DFT results

| Compound | Space group | Case | Theory | Remark | Result | observed |
|---|---|---|---|---|---|---|
| Hg2Zn3Se5 | R3m | - | r2SCAN | - | formation energy from the elements -0.58 eV per atom | - |
| Ag₈Ni | I4/mmm | - | PET-OMat-S (machine-learned potential) | - | frequency of the lowest Γ-point optical mode (negative values denote imaginary frequencies) 78.48 cm-1 | - |
| AgCuY₂Se₄ | Cm | - | r2SCAN | - | average distance between Cu and its 4 nearest neighbours 2.539 Å; average distance between Ag and its 4 nearest neighbours 2.617 Å | - |
| AuPtSr₈ | C2/m | - | MS-B86bl | - | V/N 49.4 Å³ per atom | - |
| Ag₂SiS₃ | Cc | -3% uniaxial strain along [010], other dimensions held | r2SCAN | without LO-TO splitting | highest Γ-point phonon frequency 591 cm-1 | - |
| stannite-type HgCu₂GeTe₄ | - | - | PBEsol | - | formation energy from the elements -0.08 eV per atom | - |
| NbSc₂LiO₆ | R3 | +4.5% biaxial strain in the (0001) plane | LDA | - | ΔE vs. the undeformed cell 42.66 meV atom⁻¹; average in-plane stress (tensile positive) 13.17 GPa | - |
| RhLiS₂ | P-3m1 | - | PET-MAD-S 1.6 (machine-learned potential) | - | single-crystal elastic constant C44 33.62 GPa; Poisson's ratio (Voigt–Reuss–Hill average) 0.275; polycrystalline P-wave velocity 5.411 km/s; v_t (polycrystal) 3.013 km/s; Debye temperature derived from elastic moduli 399.1 K | - |
| In₂Ag₃ | P-3m1 | - | r2SCAN | - | cell length a 4.626 Å; lattice parameter c 5.687 Å; calculated density 8.717 g/cm³; avg. NN distance r_NN 2.818 Å | - |
| cesium peroxide | Immm | - | rSCAN | - | effective mass of electrons 0.57 mₑ | - |
| NbSiAs | P4/nmm | -1% biaxial strain in the (110) plane | r2SCAN | - | cell length a 3.492 Å; lattice parameter c 7.843 Å; calculated density 6.803 g/cm³; avg. NN distance r_NN 2.589 Å; distance from niobium to the closest atom in its first coordination shell 2.654 Å; largest Nb–ligand distance in the first coordination shell 2.810 Å | unstrained NbSiAs (P4/nmm): a = 3.491, c = 7.899 Å (diffraction) |
| BiBeO₃ | R3 | - | r2SCAN | - | formation energy from the elements -1.45 eV per atom | - |